Computed values

Crystal  Space group  Case  Functional  Result  measured
NbPF  Cmmm, No. 65  ε_[010] = -3.6%, uniaxial  PBEsol  longest distance from Nb to its first shell of neighbours 2.166 Å; mean transverse strain 0.846 %  -
bcc Fe  Im-3m  -  AM05  net magnetic moment 2.14 μB/atom  saturation moment per atom = 2.2 μB (bcc)
CrTaC2  R-3m, No. 166  -  PBEsol  density 10.94 g/cm³; mean distance to the nearest neighbour 2.114 Å; lattice constant a 3.073 Å; lattice constant c 14.31 Å; mean distance from the Cr site to its 6 nearest neighbours 2.090 Å  -
Ni6BSi2  P-62m  +2.25% shear strain between [1-100] and [11-20]  PBE  computed band gap 0.00 eV  -